Computed values

* Mo2S3Se (space group Pmn21), -1.5% biaxial strain in the (010) plane: HSE06@PBE calculated E_gap 1.27 eV; vs expt.: Mo2S3Se (alloy, P63/mmc): optical gap 1.79 eV (1 layer, photoluminescence)
* rhombohedral Bi (space group R-3m), +1.5% uniaxial strain along [1-100]: MACE-MPA-0 (machine-learned potential) strain energy 0.453 meV/atom, uniaxial stress (+ tensile, − compressive) 0.277 GPa
* Al4NiPt2Co (space group Amm2, orthorhombic): PBE (remark: doubtful: it includes the strain energy of another functional's geometry) E_form -0.77 eV per atom
* CuK2As (space group Cmcm, orthorhombic), at 3 GPa: PBE (remark: doubtful) direction-averaged optical dielectric constant 6.853, static refractive index n(0) averaged over directions 2.618
* GaLuO3 (space group P63/mmc, hexagonal): PBEsol lattice parameter along the a axis 3.418 angstrom, unit-cell edge length c 11.56 angstrom, theoretical density 8.310 g/cm³, average nearest-neighbour interatomic distance 1.980 angstrom, shortest O nearest-neighbour distance 1.907 angstrom, d_max from O to its first coordination shell 1.973 angstrom; vs expt.: GaLuO3 (phase not stated): density 8.8 g/cm³
* MnFe2CoNi8 (space group P4mm): vdW-DF-cx (remark: doubtful: it includes the strain energy of another functional's geometry) E_form -0.07 eV per atom
* gallium arsenide (space group F-43m, cubic), on the lattice of GaP: HSE03 calculated min. direct gap 2.282 eV; vs expt.: unstrained GaAs (cubic, F-43m): band gap 1.42 eV (direct)
* Sn2Cu3Ag3 (space group P-6m2, hexagonal): LAK (remark: doubtful: it includes the strain energy of another functional's geometry) E_form 0.20 eV per atom
* alpha-TeO2 (space group P41212), -1.2% uniaxial strain along [110]: r²SCAN volume 14.8 Å3/atom; vs expt.: unstrained TeO2 (P41212): volume 14.70 Å³/atom (diffraction)
* erbium disilicide (space group P6/mmm, hexagonal): LDA magnetization M 0.82 Bohr magnetons per atom
* pyrochlore indium germanate, +2% biaxial strain in the (001) plane: r²SCAN volume 10.8 Å3/atom; vs expt.: unstrained In2Ge2O7 (C2/m): volume 12.54 Å³/atom (diffraction)
* Ge2SbGaTe5 (space group P3m1, trigonal), +1.5% biaxial strain in the (0001) plane, other dimensions held: r2SCAN+rVV10 mean density of states in a window of roughly ±0.2 eV centred on E_F 0.225 states/eV per atom
* AgCrSSe (space group R3m), at 6 GPa: PBE relative volume change -7.038 %
* chalcopyrite-type zinc germanium phosphide: PBE+U volume 20.5 Å3/atom; vs expt.: volume 20.05 Å³/atom (diffraction)
* B1 sodium bromide, +1.5% biaxial strain in the (111) plane: PET-MAD-S 1.6 (machine-learned potential) strain energy 1.449 meV/atom, ⟨σ_∥⟩ (tension positive) 0.578 GPa
* TiSiC2 (space group Cm), at 4 GPa: PBE (remark: doubtful) CBM effective mass 1.62 mₑ